First-principles data

At the r²SCAN level, hexagonal LiS (P6<sub>3</sub>/mmc) shows a volume of 16.3 Å³ per atom.

At the PET-OMAD-S (machine-learned potential) level, rhombohedral Hg<sub>4</sub>Be<sub>3</sub>Se<sub>2</sub>Te<sub>5</sub> (R3m) shows a volume of 27.3 Å³ per atom.

At the SevenNet-0 (machine-learned potential) level, tetragonal Pt<sub>2</sub>Ni<sub>3</sub> (I4/mmm) shows a volume of 12.7 Å³ per atom.

At the GAM level, Cr2Ru (Fd-3m) shows a volume of 12.3 Å³ per atom.

At the r²SCAN level, tetragonal Ta<sub>2</sub>MnOs (P4/mmm) shows a volume of 15.1 Å³ per atom.

At the MACE-MPA-0 (machine-learned potential) level, B19 TiPd (ε_[001] = +0.5%, uniaxial) shows a volume of 15.6 Å³ per atom. In the lab, unstrained TiPd (Pm-3m) shows a volume of 16.08 Å³/atom (diffraction).

According to LDA, monoclinic HfPtSSe<sub>3</sub> (Cm) has a volume of 20.8 Å³ per atom.

At the SevenNet-0 (machine-learned potential) level, Ti4PbSn (P-6m2) shows a volume of 18.9 Å³ per atom.